Simulation summary

| compound | symmetry | case | theory | calculated E_gap [eV] | expt. |
|---|---|---|---|---|---|
| α-GaHO2(010) surface | Pnma | 7.4 Å thick | HSE12 | 4.90 | GaHO2 (Pnma): band gap 5.27 eV (film) |
| Pb5Se4Te(010) surface | Immm | 9.3 Å thick | HSE06 | 1.23 | - |